Computed values

| compound | space group | case | functional | volume [Å³/atom] | expt. |
|---|---|---|---|---|---|
| Cs2NaHoS3 | C2/m | - | DFT-r2SCAN | 35.3 | - |
| IrTe | P63/mmc | - | DFT-r2SCAN | 20.3 | volume 18.09 Å³/atom (diffraction) |
| NNbO | Pca21, No. 29 | - | DFT-r2SCAN | 10.5 | NNbO (P21/c): volume 10.65 Å³/atom (diffraction) |
| CrH2MnO4 | P1, No. 1 | - | r2SCAN+U | 8.0 | - |
| Mg3NiO4 | P4/mmm, No. 123 | - | r2SCAN+U | 9.3 | - |
| CoGaHf | P-62m, No. 189 | ISPIN = 1 | DFT-r2SCAN | 14.9 | - |
| F3Lu | Pnma, No. 62 | - | DFT-r2SCAN | 11.6 | - |
| Ge2LiMnO6 | C2/c, No. 15 | - | DFT-r2SCAN | 10.7 | - |
| Ca3Cl3P perovskite | - | - | DFT-r2SCAN | 26.2 | volume 26.22 Å³/atom (diffraction) |
| IrLaPb | P-62m, No. 189 | - | DFT-r2SCAN | 24.1 | - |
| Cu2GeSe3 | Cc, No. 9 | - | DFT-r2SCAN | 21.6 | volume 21.48 Å³/atom (293 K, diffraction) |
| IrLaSi | P4/nmm, No. 129 | - | DFT-PBE | 21.9 | IrLaSi (P213): volume 21.47 Å³/atom (diffraction) |